First-principles data

When Sr₂PdO₄ (Cmmm) is calculated with vdW-DF3-opt1, the volume is 17 Å³ per atom.

We ran r²SCAN+rVV10 on AsNS₂F₆ (C2/m) (under 0.5 GPa) and found that its volume is 15 Å³ per atom.

We ran WC on BaRh₂Ge₂ (I4/mmm) and found that its volume is 21 Å³ per atom.

We ran PET-OMat-S (machine-learned potential) on Ga5As4Sb (I-4m2) and found that its volume is 25 Å³ per atom.

When ordered Hf₂Te₀.₂₅Se₀.₂₅S₀.₅ (Imm2) is calculated with r2SCAN meta-GGA, the volume is 21 Å³ per atom.

When BaPd₂Sn₂ (P1̄) is calculated with BEEF-vdW, the volume is 26 Å³ per atom.

We ran DFT (PBEsol) on ordered In₀.₂Ga₀.₈P₀.₂As₀.₈ (R3m) and found that its volume is 23 Å³ per atom.

We ran DFT-LDA on ZrNi₂Si₂ (I4/mmm) (+2.4% (001) biaxial strain) and found that its volume is 13 Å³ per atom. Experiment gives unstrained ZrNi2Si2 (I4/mmm) a volume of 13.61 Å³/atom (diffraction).

We ran HSE06+D3(BJ) on ordered In₀.₅Ga₀.₅SbSe (Pm) and found that its volume is 29 Å³ per atom.

We ran PET-OMat-S (machine-learned potential) on BiSbV2O8 (P2) (+1.5% biaxial strain in the (100) plane) and found that its volume is 18 Å³ per atom.

We ran r²SCAN+rVV10 on ScAl₂CNO (R3̄m) and found that its volume is 11 Å³ per atom.

We ran BEEF-vdW on BaAu2O4 (I41/a) (-1.2% uniaxial strain along [001]) and found that its volume is 16 Å³ per atom. Experiment gives unstrained BaAu2O4 (I41/a) a volume of 15.14 Å³/atom (diffraction).

We ran HSE06 hybrid DFT on Pb₂MgCrO₆ (I4/m) and found that its volume is 12 Å³ per atom.

We ran rev-vdW-DF2 on SiF₄ (I4̄3m) (remark: doubtful: two programs disagree under rev-vdW-DF2) and found that its volume is 16 Å³ per atom. When it is measured, the volume is 15.83 Å³/atom (diffraction).

We ran TM on NbPt₂Al₃ (P4/mmm) and found that its volume is 15 Å³ per atom.

We ran PET-OMat-S (machine-learned potential) on Mg3HgTe4 (P-43m) and found that its volume is 35 Å³ per atom.

We ran HSE06 hybrid DFT on TiS₂ (P4₂/mnm) (under 2 GPa) and found that its volume is 19 Å³ per atom. Experiment gives TiS2 (C2/m) at ambient pressure a volume of 39.12 Å³/atom (diffraction).

When W₃VC₄ (Amm2) is calculated with r2SCAN meta-GGA, the volume is 10 Å³ per atom.

We ran r2SCAN meta-GGA on Pd2Cd5Au (Cmmm) and found that its volume is 18 Å³ per atom.

When MgIr₂ (Fd3̄m) is calculated with r2SCAN meta-GGA, the volume is 16 Å³ per atom. Experiment gives MgIr2 (P63/mmc) a volume of 16.17 Å³/atom (diffraction).

We ran HSE06 hybrid DFT on LaRhIn₂ (Cmcm) and found that its volume is 23 Å³ per atom. As measured, LaRhIn2 (Cmcm) has a volume of 22.85 Å³/atom (diffraction).

We ran r2SCAN meta-GGA on AgSF6 (Fm-3m) and found that its volume is 17 Å³ per atom.

We ran SCAN on B2 PdCu (Pm3̄m) and found that its volume is 13 Å³ per atom. As measured, it has a volume of 13.34 Å³/atom (diffraction).

We ran PET-MAD-S 1.6+D3(BJ) (machine-learned potential) on HHgCl₃ (P1̄) and found that its volume is 25 Å³ per atom.